First-principles data

Al₃Pt₂Sr₂ in C2/m
functional: DFT (LDA)
DOS near E_F (about ±0.2 eV): 0.420 states/eV per atom

Fe5Co3B4 in Cm, Mn substituting for Fe (site 4 of 5), 1 in 15
functional: r2SCAN+rVV10
remark: doubtful: it includes the strain energy of another functional's geometry
substitutional energy: 0.0 eV

Pt₃FeY₂Si₄ in C222, Ga_Si (site 1 of 3), 1 in every 12 substituted
functional: DFT-r2SCAN
remark: doubtful: the average over energy may be far from the value at the Fermi level itself, and can even change the other way
DOS near E_F (about ±0.4 eV): 0.378 states/eV per atom

Nb6Mo5Pt in Immm, (001) surface, 13.5 Å film
functional: DFT-HSE06
DOS near E_F (about ±0.2 eV): 0.567 states/eV per atom

Pt₃MgO₆ in Cmmm, Be_Mg, 1 in every 4 substituted
functional: r2SCAN+rVV10
substitutional energy: 2.4 eV

ScSbNi2O6 in R3
functional: DFT-PBEsol
maximum atom-resolved spin moment: 1.390 μ_B
experimental value: ordered moment 1.72 μB (for Ni, 4 K, neutron powder diffraction)

AuNbZr₂ in P4/mmm, neutral Au_Nb, 32-atom simulation cell
functional: DFT-PBEsol
DOS near E_F (about ±0.4 eV): 1.016 states/eV per atom

Si₂CGe in Cmm2, neutral v_Ge (site 2 of 2), 32-atom supercell, referenced to the pure elements
functional: DFT-PBEsol
E_form: 0.9 eV

Mg₁₇Ba₂ in R3̄m, neutral v_Mg (10-fold site), 38-atom simulation cell
functional: DFT-HSE06
DOS near E_F (about ±0.4 eV): 0.471 states/eV per atom

Ni₄CaSi₆ in I4̄2m, (001) facet, slab thickness = 4.2 Å
functional: DFT-HSE06
remark: doubtful
DOS near E_F (about ±0.2 eV): 0.286 states/eV per atom

Ag₂AuGeSe₄ in I4̄, Sb_Ag (site 2 of 2), 1 in every 8 substituted
functional: AM05
remark: doubtful: it includes the strain energy of another functional's geometry
substitutional energy: -0.4 eV

SnTiZrS₆ in R3, two-dimensional (2D) nanosheet, thickness 1 layer
functional: r2SCAN+D3(BJ)
remark: doubtful
theoretical min. direct gap: 1.292 eV

NiRu₂B₂ in P4/mbm, Pt_Ni, 1 in every 8 substituted
functional: rMS-RPBEl
remark: doubtful: it includes the strain energy of another functional's geometry
substitutional energy: 0.8 eV

Mo₃TaC₂N₂ in P6̄m2, (112̄0) facet, slab thickness = 4.3 Å
functional: DFT-PBEsol
DOS near E_F (about ±0.2 eV): 0.646 states/eV per atom

Zn₂SeTe in I4̄2d, (110) facet, slab thickness = 10.4 Å
functional: WC
remark: doubtful: it includes the strain energy of another functional's geometry
surface energy γ: 0.4 J/m²

Co₂MnGe in Fm3̄m, In_Ge, 1 in every 8 substituted
functional: DFT-r2SCAN
DOS near E_F (about ±0.4 eV): 0.439 states/eV per atom
spin polarisation of the electronic states near the Fermi level: 43.26 %
M_tot per cell: 39.49 μ_B
maximum atom-resolved spin moment: 3.289 μ_B

Sc₃AsS₂ in C2/m
functional: r2SCAN+rVV10
DOS near E_F (about ±0.4 eV): 0.438 states/eV per atom

ecandrewsite (zinc metatitanate), Re_Zn, 1 in every 8 substituted
functional: LC-ωPBE
theoretical E_LUMO − E_HOMO: 0.000 eV
M_tot per cell: 1 μ_B
maximum atom-resolved spin moment: 2.083 μ_B

Rb4GaI5 in I4
functional: DFT-PBEsol
formation energy from the elements: -1.4 eV/atom

Sr4RhPt in C2/c, (001) surface, 11.1 Å film
functional: vdW-DF2
vacuum work function: 3.0 eV

MnMoPtNi in Pmmm
functional: PBEsol+DMFT
theoretical band gap: 0.0 eV

HfTaNb in P3m1, V substituting for Nb, 1 in 9
functional: r2SCAN+D3(BJ)-ATM+SOC
DOS near E_F (about ±0.4 eV): 1.220 states/eV per atom

IrCa₄O₆ in R3̄c
functional: r2SCAN+rVV10
maximum atom-resolved spin moment: 0.508 μ_B
experimental value: ordered moment 0.42 μB (for Ir, 4 K, neutron powder diffraction)

CoZrC in P6̄2m
functional: DFT-r2SCAN
DOS near E_F (about ±0.2 eV): 0.329 states/eV per atom
spin polarisation of the electronic states near the Fermi level: -37.29 %
maximum atom-resolved spin moment: 1.232 μ_B

Al₂Co₂Ti in I4mm
functional: r2SCAN+rVV10
remark: doubtful: it includes the strain energy of another functional's geometry
formation energy from the elements: -0.4 eV/atom

SnIrNp in P6̄2m, Si_Sn, 1 in every 9 substituted
functional: DFT (LDA)
remark: doubtful: it includes the strain energy of another functional's geometry
substitutional energy: -0.5 eV

Sn₃Cu₂Au in P3̄m1, Ge_Sn (site 2 of 3), 1 in every 18 substituted
functional: DFT-HSE06
substitutional energy: 0.5 eV

Bi₂ZnCaBa in Cmc2₁, (100) facet, slab thickness = 7.1 Å
functional: DFT-r2SCAN
CBM depth below vacuum: 3.1 eV

AlInZrHf in P4mm
functional: HISS
DOS near E_F (about ±0.4 eV): 0.510 states/eV per atom

In₃Ti₅ in Cmmm, neutral v_In (next to 2 In and 10 Ti), indium-rich, 32 atoms/cell
functional: DFT-HSE06
remark: doubtful: it includes the strain energy of another functional's geometry
E_form: 3.2 eV

Au2Cu in Pnma, (100) surface, 8.3 Å film
functional: BLYP
theoretical band gap: 0.0 eV

Cu₂MgSiSe₄ in Pmn2₁, Co_Cu, 1 in every 8 substituted
functional: DFT-PBEsol
M_tot per cell: 2 μ_B
maximum atom-resolved spin moment: 1.643 μ_B